Q: What does r2SCAN+rVV10 give for KLi<sub>2</sub>VS<sub>4</sub> (I-42m, No. 121)?
A: The density is 2.19 g/cm³, the energy above competing phases is 30 meV/atom and the cohesive energy is 3.95 eV/atom.

Q: What does r2SCAN meta-GGA give for Li<sub>4</sub>CoFeO<sub>6</sub> (Cm, No. 8)?
A: The calculated least direct gap is 0.78 eV.

Q: What does r2SCAN meta-GGA give for LiMgF<sub>3</sub> (Pnma, No. 62)?
A: The volume is 9.8 Å³ per atom.

Task: estimate the r2SCAN meta-GGA result for Cs<sub>2</sub>HgHfO<sub>4</sub> (P4/mmm, No. 123).
Answer: formation energy -2.05 eV per atom

Task: estimate the r2SCAN meta-GGA result for MgSnO3 (R3c).
Answer: density 5.70 g/cm³, energy above competing phases 6 meV/atom and cohesive energy 5.01 eV/atom

Q: What does DFT (PBEsol) give for Er<sub>2</sub>Rh<sub>3</sub>Zn (P-3m1, No. 164)?
A: The volume is 16.7 Å³ per atom.

Q: What does HSEsol give for RaSrI4 (Pmn21)?
A: The magnetic moment is 0.00 μB per atom.

Task: estimate the r2SCAN meta-GGA result for BaPa<sub>2</sub>O<sub>6</sub> (P4/mmm, No. 123) (remark: without LO-TO splitting).
Answer: highest zone-center phonon 730 cm⁻¹

Q: What does r2SCAN meta-GGA give for CeFe₂B₂C (I4/mmm) (non-spin-polarized)?
A: The shear modulus is 61 GPa and the Young's modulus is 166 GPa.

Q: What does r2SCAN meta-GGA give for NaOsO3 (P21/m) (no spin)?
A: The volume is 10.8 Å³ per atom.

Q: What does r2SCAN meta-GGA give for Eu3AsN (Pm-3m)?
A: The magnetic moment is 4.20 μB per atom.

Task: estimate the DFT (PBE) result for Tl<sub>2</sub>HfSe<sub>3</sub> (P2<sub>1</sub>/m, No. 11).
Answer: formation energy -0.89 eV per atom

Task: estimate the r2SCAN meta-GGA result for Ca<sub>2</sub>RuSi<sub>2</sub> (C2/m, No. 12).
Answer: density 3.80 g/cm³, cohesive energy 4.58 eV/atom and states at Fermi level 0.46 per eV per atom

Q: What does r2SCAN+rVV10 give for K<sub>3</sub>Au<sub>3</sub>Sb<sub>2</sub> (R-3m, No. 166)?
A: The density is 6.71 g/cm³ and the cohesive energy is 2.98 eV/atom.

Q: What does HSE06 hybrid DFT give for SrSiN<sub>2</sub> (I-42d, No. 122)?
A: The calculated least direct gap is 4.79 eV.
Experiment gives SrSiN2 (P21/c) an optical gap of 4.2 eV (roughly, at an unstated temperature).

Task: estimate the r2SCAN meta-GGA result for CaCo<sub>3</sub>Ni<sub>2</sub> (P6/mmm, No. 191).
Answer: largest atomic moment 1.93 μB, magnetisation 0.88 T, size of the spin polarisation at Fermi level 68 % and lead of parallel spins over the best other order 62 meV per magnetic atom